At the HSE12s level, a Ga substitutional on Al in lanthanum aluminate [Imma, No. 74] (1 in 12) shows a computed widest gap in the density of states around EF of 5.455 eV and a computed energy gap between occupied and unoccupied states of 5.455 eV. Experimentally, undoped LaAlO3 (perovskite) has a band gap of 5.6 eV (d-state bandgap).
At the hybrid DFT (HSE06) level, an As substitutional on P (site 2 of 3) in InAl4N2P3 [R3m, No. 160] (4.76% As) shows a computed widest gap in the density of states around EF of 0.488 eV and a computed energy gap between occupied and unoccupied states of 0.488 eV.
At the hybrid DFT (HSE06) level, ZrTiPt2Si2 [R3m, No. 160] shows a computed widest gap in the density of states around EF of 1.783 eV and a computed energy gap between occupied and unoccupied states of 1.783 eV.
According to CAM-B3LYP, β-KP2SbSe6 has a computed widest gap in the density of states around EF of 5.215 eV and a computed energy gap between occupied and unoccupied states of 5.215 eV.
According to HISS, a neutral F vacancy defect in BaRuO4F [C2/m, No. 12] (28-atom cell) (remark: doubtful: the cells may be in different spin or electronic states, so their differences needn't come from the stated change) has a computed widest gap in the density of states around EF of 0.912 eV, a computed energy gap between occupied and unoccupied states of 0.000 eV and a largest single-site spin moment (m_max) of 0.803 μ_B.
According to DFT (r2SCAN), a Pb substitutional on Sn in AgInSnTe4 [I-4, No. 82] (1 in 5) has a computed widest gap in the density of states around EF of 0.577 eV and a computed energy gap between occupied and unoccupied states of 0.577 eV.
At the r2SCAN+D3(BJ) level, Y substituting for Hf in a sheet of HfTeSe4 (25% Y) shows a computed widest gap in the density of states around EF of 1.292 eV and a computed energy gap between occupied and unoccupied states of 0.000 eV.
At the DD-r2SCANH level, zinc metasilicate [Pnma, No. 62] shows a computed widest gap in the density of states around EF of 7.346 eV and a computed energy gap between occupied and unoccupied states of 7.346 eV.
According to hybrid DFT (HSE06), an As substitutional on Se in Pb3S2Se [C2/c, No. 15] (1 in 6) has a computed widest gap in the density of states around EF of 0.561 eV and a computed energy gap between occupied and unoccupied states of 0.000 eV.
According to DFT-LDA, GeSi13 [Imm2, No. 44] has a computed widest gap in the density of states around EF of 0.474 eV and a computed energy gap between occupied and unoccupied states of 0.474 eV.
According to DD-r2SCANH, a neutral O vacancy defect in FrAsTeO6 [P312, No. 149] (27-atom cell) has a computed widest gap in the density of states around EF of 5.315 eV and a computed energy gap between occupied and unoccupied states of 5.315 eV.
According to DFT (r2SCAN), the neutral He interstitial in AcZn2PN4 [I-42m, No. 121] (32-atom cell) has a computed widest gap in the density of states around EF of 1.950 eV and a computed energy gap between occupied and unoccupied states of 1.950 eV.
According to hybrid DFT (HSE06), a N substitutional on C (5-fold site) in calcium carbide-III [C2/m, No. 12] (1 in 16) has a computed widest gap in the density of states around EF of 3.152 eV and a computed energy gap between occupied and unoccupied states of 0.000 eV.
According to MS-PBEl, a P substitutional on O (site 2 of 3) in ScAu3O6 [P-1, No. 2] (16.7% P) has a computed widest gap in the density of states around EF of 1.723 eV and a computed energy gap between occupied and unoccupied states of 0.000 eV.
According to r2SCANh+SOC, a Lu substitutional on Sc (site 2 of 3) in Sc3In2Al3N8 [P3m1, No. 156] (8.33% Lu) has a computed widest gap in the density of states around EF of 2.429 eV and a computed energy gap between occupied and unoccupied states of 2.429 eV.
According to HSE12, a neutral F interstitial in NaNbO3 [R3c] (40-atom cell) has a computed widest gap in the density of states around EF of 3.925 eV, a computed energy gap between occupied and unoccupied states of 3.925 eV, a total magnetic moment per cell of 1 μ_B and a largest single-site spin moment (m_max) of 0.561 μ_B. When NaNbO3 (Pbcm) is measured, the optical gap is 3.5 eV (at an unstated temperature, by electron energy-loss spectroscopy, on a polycrystal).